| crystal | space group | system | theory | remark | magnetic moment [μB per atom] | experiment |
|---|---|---|---|---|---|---|
| K2RhF6 | - | (10-10) film, about 10 Å thick, with Cs for the outermost K | hybrid DFT (HSE06) | - | 0.1 | - |
| CdNi2O4 | Fd-3m | - | DFT-PBEsol | - | 0.3 | - |
| CoPt2Ni3 | - | thin film exposing the (100) face, ≈13-Å-thick layer with the outermost Pt substituted by Pd, indices in the ordered crystal's lattice basis | DFT-PBE | - | 0.8 | - |
| Fe2Mn | I4/mmm | (001) surface, 15.9 Å thick layer | DFT (r2SCAN) | doubtful | 2.1 | - |
| CoFe | Pm-3m | (110) surface, 5.9 Å thick layer | DFT (r2SCAN) | - | 2.3 | - |
| MnSSe | P2/m | - | rev-vdW-DF2 | - | 0.9 | - |
| Li6MnCl8 | Fm-3m | - | DFT-PBE | - | 0.3 | - |
| W2MoReSe4S4 | - | 2D slab | DFT-PBE | - | 0.1 | - |
| Fe2Co | Fmmm | (010) surface, 4.0 Å film | DFT-PBEsol | - | 2.4 | - |
| bcc Fe | - | - | DFT-PBEsol | - | 2.1 | saturation moment per atom = 2.221 μB (0 K) |
| CsCrCl3 | C2/m | (100) surface, 18.6 Å film | DFT (r2SCAN) | not the ground state | 0.8 | - |
| CoPt2Ni | Pmmm | - | LDA (VWN) | - | 0.8 | - |
| MnSe2 | Pa-3 | (001) surface, 8.7 Å thick layer | DFT (LDA) | not the ground state | 0.7 | - |
| Mn2SiGe | P2_1 | - | DFT (r2SCAN) | - | 1.0 | MnSi0.5Ge0.5 (alloy, B20 cubic chiral, P213): saturation moment per atom = 0.5 μB (high-field magnetization) |
| Co3B | Pnma | (001) surface, 6.5 Å thick layer | DFT-PBEsol | - | 0.9 | - |
| PrAg2Si2 | I4/mmm | (100) surface, 4.2 Å film | DFT (r2SCAN) | - | 0.5 | - |